First-principles data

| Formula | Symmetry | System | Method | Remark | Result | measured |
|---|---|---|---|---|---|---|
| InSeF | C2/m, No. 12 | freestanding sheet, 2-layer stack | r²SCAN+D3(BJ) | - | calculated band gap 1.90 eV | - |
| InGa3PSb3 | Amm2 | Bi substituting for Sb (next to 3 Ga and 1 In), 1 in 12 | r²SCAN+SOC | doubtful: the k-points may have missed a band edge, or a crossing of bands | calculated gap between filled and empty levels 0.039 eV | - |
| Sb2STe2 | - | arsenic atom occupying a tellurium lattice site (site 1 of 4) in a sheet, 1-in-8 replacement | LAK | doubtful | work function 5.56 eV | - |
| LiTlZnSe2 | C2/m, No. 12 | (010) surface, 8.3 Å thick layer | HSE06 | - | calculated smallest direct gap 2.747 eV | - |
| InGa4AlSb6 | Cm, No. 8 | neutral antimony-site vacancy (site 4 of 4), 36-atom supercell, elemental reference states | rev-vdW-DF2 | doubtful: it includes the strain energy of another functional's geometry | defect formation energy 1.84 eV | - |
| Ag3In | P63/mmc, No. 194 | zinc atom occupying an indium lattice site, 1-in-6 replacement | v2-sregTM | - | density of states within about 0.4 eV of the Fermi level 0.312 states/eV per atom | - |
| palmierite-type strontium orthovanadate | - | titanium atom occupying a vanadium lattice site, 1-in-4 replacement | r2SCAN | - | calculated widest gap near the Fermi level 3.623 eV; calculated gap between filled and empty levels 0.000 eV | undoped Sr3V2O8 (R-3m): band gap = 3.75 eV (powder, UV-vis diffuse reflectance) |
| TlO3Cl | R3m, No. 160 | neutral antisite chlorine on the thallium sublattice, 35 atoms per supercell | r2SCAN | doubtful | largest spin moment on one atom 0.535 μB | - |
| Au4In3Sb | Pmm2, No. 25 | mercury atom occupying a gold lattice site (next to 2 Au, 3 In and 4 Sb), with 6.25% mercury | r2SCAN | - | lattice constant a 3.941 Å; lattice constant b 4.136 Å; lattice constant c 10.71 Å; mean distance from the doped site to its 9 nearest neighbours 3.084 Å; change in volume per atom 1.414 % | - |
| Ag3CuCo2Sn2 | R-3m, No. 166 | platinum atom occupying a copper lattice site, 1-in-4 replacement | HSE06 | - | density of states within about 0.4 eV of the Fermi level 0.232 states/eV per atom; spin polarisation near the Fermi level -11.16 %; largest spin moment on one atom 2.020 μB | - |
| Mg8Pd2Sn3 | Cmmm, No. 65 | neutral magnesium-site vacancy (7-fold site), 26 atoms per supercell | r2SCAN | - | density of states within about 0.4 eV of the Fermi level 0.321 states/eV per atom | - |
| Mo3S2Se4 | - | neutral Mo vacancy (next to 1 S and 5 Se) in a sheet, 27-atom cell | HSE06 | doubtful | ionization energy 5.43 eV | - |
| Ti4NiZn | P4/mmm, No. 123 | - | SevenNet-0 (machine-learned potential) | doubtful: it relaxed to a cell whose proportions differ from the given one's by over 8% | volume 15.5 Å³/atom | - |
| Mn2Ni4Zn3 | C2/m | (001) surface, 14.7 Å film | HSE06 | - | density of states within about 0.2 eV of the Fermi level 0.343 states/eV per atom; spin polarisation near the Fermi level -28.39 %; largest spin moment on one atom 4.022 μB | - |
| KNa2VO4 | I-42m, No. 121 | (100) surface, 11.5 Å thick layer | vdW-DF-cx | doubtful: it includes the strain energy of another functional's geometry | surface energy 0.60 J/m2 | - |
| AuCu2Zn | Pmmm, No. 47 | cobalt atom occupying a copper lattice site, 1-in-16 replacement | r2SCAN | - | substitution energy 0.50 eV | - |
| CdO (cadmium oxide) | - | (101) surface slab, around 10 Å in thickness | HISS | - | calculated smallest direct gap 2.842 eV | - |
| Y2ScRh3 | P4/mmm, No. 123 | magnesium atom occupying a scandium lattice site, 1-in-4 replacement | BEEF-vdW | - | substitution energy 0.77 eV | - |
| TiPdTe4 | P-3m1 | Ni substituting for Pd, 1 in 4 | PET-OMat-S (machine-learned potential) | doubtful: it includes the strain energy of another functional's geometry | substitution energy 0.19 eV | - |
| TiRhSi | Pnma | (100) surface, 9.3 Å film | r2SCAN | - | surface energy 2.51 J/m2 | - |
| TaTi4C5 | I4/m, No. 87 | (001) surface, 8.7 Å thick layer | PBEsol | - | work function 4.20 eV | - |
| CdBiS2Cl | C2/m, No. 12 | (110) surface, 11.3 Å thick layer | HSE06 | - | calculated band gap 2.97 eV | - |
| Hf2FePdSb2 | I-42d | - | PET-OMat-S (machine-learned potential) | - | energy of formation -0.63 eV/atom | - |
| WNi3 | P63/mmc | (0001) surface, 6.3 Å film | r2SCAN | - | mean distance to the nearest neighbour 2.511 Å; distance between the film's outermost nuclei 4.138 Å; shortest distance between two atoms 2.502 Å | - |
| In5AlN4As2 | P3m1 | neutral As vacancy (next to 4 In), 36-atom cell | PBEsol | - | density of states within about 0.4 eV of the Fermi level 0.151 states/eV per atom | - |
| LiCdInSe3 | Cm, No. 8 | (010) surface, 8.4 Å thick layer | r2SCAN | - | surface energy 0.39 J/m2 | - |
| Mn3Al2B2 | Cmmm, No. 65 | neutral antisite aluminum on the manganese sublattice (6-fold site), 35-atom supercell, elemental reference states | r2SCAN | doubtful | defect formation energy 1.74 eV | - |
| orthorhombic platinum silicide | Pnma, No. 62 | (110) surface, 9.1 Å thick layer | r2SCAN | - | density of states within about 0.2 eV of the Fermi level 0.302 states/eV per atom | - |
| HfNi4Si2 | P42/mnm | Ga substituting for Si, 1 in 8 | PBEsol | - | substitution energy 1.14 eV | - |
| Nb5WC3N3 | P3m1 | neutral N vacancy (site 1 of 3), 48-atom cell, from the pure elements | PBEsol | - | defect formation energy 3.82 eV | - |
| CoGeO3 | C2/c | Ga substituting for Ge, 1 in 8 | r²SCAN0 | doubtful | calculated widest gap near the Fermi level 2.038 eV | - |
| ScCoNiGa | F-43m, No. 216 | - | r2SCAN | - | density of states within about 0.4 eV of the Fermi level 0.337 states/eV per atom; spin polarisation near the Fermi level 48.85 %; largest spin moment on one atom 1.221 μB | - |